First-principles data

With r²SCAN+U, we obtain for GdCuMg2Mo6O16 (space group P3m1) a cell volume per atom of 11.6 A^3/atom.

Calculations on RbNaLiTlF₆ (space group P2₁) with DFT-r2SCAN yield a cell volume per atom of 14.2 A^3/atom.

With DFT-r2SCAN, we obtain for Mo₃Ni₁₁C₂ (space group Cmmm) a cell volume per atom of 11.2 A^3/atom.

Calculations on KPb₆MoS₂₄ (space group Pm) with r²SCAN+rVV10 yield a cell volume per atom of 25.7 A^3/atom.

Calculations on NaGeN (space group P6₃mc) with r²SCAN+rVV10 yield a cell volume per atom of 14.1 A^3/atom.

Calculations on GdLu₂H₃O₃ (space group P6̄) with DFT-HSE06 yield a cell volume per atom of 10.3 A^3/atom.

Calculations on Cr17FeSi36 (space group P4/mmm) with DFT-r2SCAN yield a cell volume per atom of 11.6 A^3/atom.

Calculations on MgB4 (space group C2/m) with r²SCAN+rVV10 yield a cell volume per atom of 8.9 A^3/atom. Experiment gives MgB4 (Pnma) a volume of 9.04 Å³/atom (diffraction).